DFT results

| compound | space group | theory | shear modulus (isotropic average) [GPa] | orientation-averaged Young's modulus [GPa] | Poisson's ratio (polycrystalline average) | c11 [GPa] | c12 [GPa] | c13 [GPa] | experimental value |
|---|---|---|---|---|---|---|---|---|---|
| scheelite-type BaMoO4 | I41/a | HSEsol | 27.1 | 71.4 | 0.320 | 103 | 59.5 | 46.6 | - |
| LiSrAlF6 | P-31c | r2SCAN+D4 | 32.3 | 83.5 | 0.293 | 108 | 41.7 | 50.0 | Young's modulus = 109 GPa (trigonal, 300 K) |
| pyrochlore Y2Ti2O7 | - | RPBE | 93.0 | 237 | 0.272 | 316 | 102 | 102 | C11 = 329.5 GPa (single crystal, resonant ultrasound spectroscopy) |
| wurtzite CuH | - | r2SCAN+rVV10 | 37.2 | 101 | 0.363 | 172 | 99.4 | 98.6 | - |
| rhombohedral B4C | R-3m | HSE06 | 190 | 451 | 0.187 | 531 | 119 | 75.7 | shear modulus = 186.5 GPa (rhombohedral, 298 K), Young's modulus = 450 GPa (rhombohedral, 293 K), Poisson's ratio = 0.188 (ceramic, 298 K, hot-pressed, 97% purity, about 99% dense, unstressed, ultrasonic pulse-echo) |
| rutile-type ZnF2 | - | vdW-DF-cx | 34.8 | 94.2 | 0.353 | 121 | 93.6 | 89.4 | shear modulus = 39.4 GPa, Poisson's ratio = 0.334 (rutile, 296 K, Hill average from single-crystal elastic constants, ultrasonic pulse), C11 = 125.5 GPa, C12 = 91.8 GPa, C13 = 83 GPa |
| rock salt RbCl | Fm-3m | r²SCAN | 8.34 | 21.4 | 0.287 | 40.3 | 5.0 | 5.0 | shear modulus = 7.63 GPa (rock salt, 295 K, Hill average from single-crystal stiffnesses, ultrasonic pulse), Young's modulus = 19 GPa (polycrystal, 298 K), Poisson's ratio = 0.299 (rock salt, 298 K, Hill average from single-crystal stiffnesses, ultrasonic pulse), C11 = 36.53 GPa (300 K), C12 = 6.2 GPa (cubic, 298 K) |
| barringerite (Fe2P) | - | revPBE | 93.6 | 244 | 0.306 | 336 | 142 | 159 | - |
| rock-salt VN | Fm-3m | PBE+D3 | 169 | 434 | 0.286 | 676 | 168 | 168 | shear modulus = 142 GPa (NaCl type), Young's modulus = 380 GPa (cubic, 298 K); VN (Fm-3m): Poisson's ratio = 0.256 (film, VRH average of measured elastic constants), C11 = 533 GPa (film, line-focus acoustic microscopy); VN (cubic, Fm-3m): C12 = 121 GPa (epitaxial single-crystal film on MgO(001), 1.2 um thick, SAW velocity directional variation) |
| CeNiC2 | Amm2 | r2SCAN+D4 | 87.2 | 218 | 0.247 | 197 | 68.2 | 80.1 | - |
| D024 TiNi3 | - | r²SCAN | 108 | 277 | 0.285 | 370 | 148 | 124 | - |
| huntite-type GdFe3(BO3)4 | - | PBE0 | 61.2 | 165 | 0.349 | 342 | 190 | 110 | - |
| brucite (Mg(OH)2) | - | optB86b-vdW | 40.3 | 96.2 | 0.193 | 161 | 45.3 | 12.6 | shear modulus = 33.4 GPa (Brillouin elastic constants), C11 = 156.7 GPa (brucite, trigonal, single crystal, 300 K, Brillouin scattering), C12 = 44.4 GPa (brucite (CdI2-type, trigonal), single crystal, 300 K, Brillouin spectroscopy), C13 = 12 GPa (brucite, trigonal, single crystal, 300 K, Brillouin scattering) |
| monoclinic Cu6Sn5 | - | PBE0 | 51.5 | 129 | 0.254 | 158 | 56.0 | 49.7 | shear modulus = 32.68 GPa (293 K, from Young's modulus and Poisson's ratio measured in compression), Young's modulus = 85.56 GPa (293 K, static compression test), Poisson's ratio = 0.31 (ultrasonic pulse-echo) |
| Cs2CuCl4 | Pnma | vdW-DF3-opt2 | 5.47 | 14.7 | 0.346 | 28.6 | 7.0 | 12.9 | - |
| W | - | revTPSS | 167 | 429 | 0.286 | 567 | 217 | 217 | shear modulus = 148 GPa (approximate, sample dependent), Young's modulus = 407 GPa (bcc, 298 K), Poisson's ratio = 0.28 (wire), C11 = 523.27 GPa (bcc, single crystal, 300 K, adiabatic), C12 = 203 GPa (cubic, single crystal, 298 K) |
| nickelphosphide (Ni3P) | - | r2SCAN+D3 | 67.6 | 185 | 0.365 | 297 | 200 | 187 | - |
| L12 FeNi3 | Pm-3m | r2SCAN0 | 99.5 | 254 | 0.277 | 260 | 156 | 156 | C11 = 246 GPa (298 K), C12 = 148 GPa (298 K) |
| B2 CoAl | - | BLYP | 100 | 250 | 0.247 | 272 | 111 | 111 | Young's modulus = 294 GPa (B2) |
| goslarite (ZnSO4·7H2O) | - | r2SCAN+D4 | 11.4 | 30.2 | 0.326 | 40.9 | 24.3 | 23.7 | - |
| CuMnO2 | C2/m | B3LYP | 45.9 | 120 | 0.309 | 93.7 | 47.9 | 55.8 | - |
| orthorhombic InVO4 | - | r²SCAN | 45.2 | 116 | 0.280 | 216 | 69.0 | 77.4 | - |
| BaZnF4 | Cmc21 | revPBE | 19.8 | 52.4 | 0.326 | 103 | 35.3 | 52.8 | - |
| rutile MnF2 | P42/mnm | BEEF-vdW | 27.5 | 73.9 | 0.346 | 92.7 | 72.0 | 63.5 | shear modulus = 30 GPa (single crystal, Voigt-Reuss-Hill average of measured single-crystal constants), Poisson's ratio = 0.343 (rutile, 298 K, Hill average from single-crystal elastic constants, resonance), C11 = 102.4 GPa (rutile, single crystal, 300 K, ultrasonic velocity), C12 = 81.6 GPa (rutile, single crystal, ultrasonic light diffraction), C13 = 70.9 GPa (295 K, average of earlier room-temperature measurements) |
| Ti2InC MAX phase | - | HSE06+D3 | 128 | 304 | 0.188 | 358 | 80.1 | 67.3 | - |
| B6O | R-3m | rVV10 | 209 | 480 | 0.147 | 584 | 117 | 50.1 | shear modulus = 203 GPa (ceramic, 298 K, with <1% boron, extrapolated to zero porosity), Young's modulus = 459 GPa (ceramic, 298 K, with <1% B2O3, extrapolated to zero porosity) |
| NaClO3 | P213 | BLYP | 12.1 | 30.6 | 0.263 | 39.6 | 12.5 | 12.5 | shear modulus = 13.56 GPa (cubic, 298 K, Hill average of single-crystal constants, resonance), Poisson's ratio = 0.277 (cubic, 298 K, Hill average of single-crystal constants, resonance), C11 = 49.2 GPa (cubic, single crystal, 298 K), C12 = 14.1 GPa (single crystal, 293 K, ultrasonic) |
| rock salt EuSe | Fm-3m | vdW-DF-cx | 35.5 | 86.2 | 0.215 | 139 | 5.9 | 5.9 | C11 = 116 GPa (cubic, 77 K), C12 = 12 GPa (cubic, 77 K) |
| gamma'-MoC | - | LDA | 148 | 392 | 0.325 | 552 | 184 | 354 | MoC (hexagonal): Poisson's ratio = 0.204 |
| matlockite-type SrClF | P4/nmm | revPBE | 18.9 | 49.0 | 0.295 | 71.4 | 21.4 | 31.0 | C11 = 93.8 GPa (ultrasonic and Brillouin scattering), C12 = 29.6 GPa (ultrasonic and Brillouin scattering) |
| InSb | - | LDA | 22.3 | 57.7 | 0.293 | 66.0 | 36.7 | 36.7 | shear modulus = 23 GPa (isotropic average), Young's modulus = 61.9 GPa (zincblende, isotropic polycrystal average), Poisson's ratio = 0.298 (isotropic average of measured elastic constants), C11 = 67.2 GPa (ZnS type, single crystal, adiabatic), C12 = 36.5 GPa (300 K) |
| Be2SiO4 | R-3 | RPBE | 94.3 | 238 | 0.261 | 295 | 119 | 77.7 | shear modulus = 98.9 GPa (phenacite, single crystal, 298 K, isotropic average), C11 = 341.9 GPa (phenacite, single crystal, 298 K), C12 = 148 GPa (phenacite, single crystal, 298 K), C13 = 136 GPa |